Simulation summary

Q: What does HSE06 give for InGa3P2Sb2 (P-4m2)?
A: The computed band gap Eg is 0.74 eV.

Task: estimate the r2SCAN result for Zn5S3SeTe (R3m).
Answer: lowest zone-center optical phonon frequency (negative if imaginary) 37.02 cm-1

Task: estimate the GFN1-xTB (tight binding) result for Be₄Se₃O (Amm2).
Answer: lowest zone-center optical phonon frequency (negative if imaginary) -299.8 cm-1

Q: What does r2SCAN give for GeSi5 (Imm2)?
A: The computed band gap Eg is 0.75 eV.

Task: estimate the PET-OMAD-S (machine-learned potential) result for Al₄IrPdLa₂ (Amm2) (remark: without LO-TO splitting).
Answer: top zone-centre optical mode 345 cm-1

Task: estimate the HSE06 result for beta-HgS (F-43m).
Answer: computed minimum direct energy gap 0.217 eV
When HgS (F-43m) is measured, the optical gap is 0.54 eV (film, absorption edge from transmission and reflection).

Task: estimate the r2SCAN result for LuB₂C₂ (P4/mbm).
Answer: formation energy from the elements -0.53 eV/atom

Q: What does r2SCAN give for AlLuO₃ (R3̄c) (remark: without LO-TO splitting)?
A: The top zone-centre optical mode is 781 cm-1.

Q: What does PBEsol give for GaPtYCa (Amm2)?
A: The mean atomic volume is 22.9 Å³ per atom.

Task: estimate the r²SCAN+D4 result for Cs₃TeO₄F (P4̄3m).
Answer: static relative permittivity 6.8

Task: estimate the WC result for RbC₂N₂Br (C2/m) ((001)-plane biaxial strain: -1.5%).
Answer: mean atomic volume 28.6 Å³ per atom

Q: What does BLYP give for ZnLaSbN (R3m)?
A: The formation energy from the elements is -0.78 eV/atom.

Task: estimate the OFR2 result for NbSi₄C₅ (P3m1).
Answer: formation energy from the elements -0.11 eV/atom

Q: What does HSE06 give for Lu2NiZnSi2 (Pmm2)?
A: The computed band gap Eg is 0.00 eV.

Q: What does PBEsol give for Cu₂SiS₂Se (Imm2)?
A: The formation energy from the elements is -0.43 eV/atom.

Q: What does HSE06 give for ZnHgCd₂Se₃S (Pmm2) ((001)-plane biaxial strain: -1.2%)?
A: The first-shell Hg bond distance (max.) is 2.657 Å and the out-of-plane strain normal to (001) is 1.579 %.

Task: estimate the LDA result for PtMn₂Cr (P4/mmm) (remark: doubtful).
Answer: computed band gap Eg 0.00 eV

Task: estimate the GLLB-SC result for Ge₅SiN₈ (R3̄m).
Answer: CBM effective mass 0.33 m_0

Q: What does PBEsol give for GaAlN2 (P3m1)?
A: The polycrystalline shear modulus in the Voigt-Reuss-Hill approximation is 113.0 GPa, the Hill-averaged Young's modulus is 284.4 GPa, the elastic stiffness coefficient c11 is 363.3 GPa, the elastic stiffness coefficient c12 is 132.7 GPa and the elastic stiffness coefficient c13 is 97.59 GPa.

Task: estimate the HSE06 result for InCuHf (P6₃mc) (remark: without LO-TO splitting).
Answer: top zone-centre optical mode 211 cm-1

Task: estimate the PBEsol result for Ru₂Mo (C2/c).
Answer: theoretical density 11.80 g/cm³, avg. NN distance rNN 2.636 Å, a-axis length 8.221 Å, unit-cell edge length b 4.718 Å, unit-cell edge length c 5.112 Å and lattice parameter β (conventional cell) 122.2 degrees

Task: estimate the PBEsol+D3 result for CdHg2ZnTe4 (P-4m2) (+1% biaxial strain in the (110) plane).
Answer: mean atomic volume 31.7 Å³ per atom

Q: What does HISS give for ZnCa₄O₅ (I4)?
A: The B0 is 121 GPa.

Task: estimate the PBEsol result for Co₂Sc₂Mg (Immm) (at 1.5 gigapascals).
Answer: computed band gap Eg 0.00 eV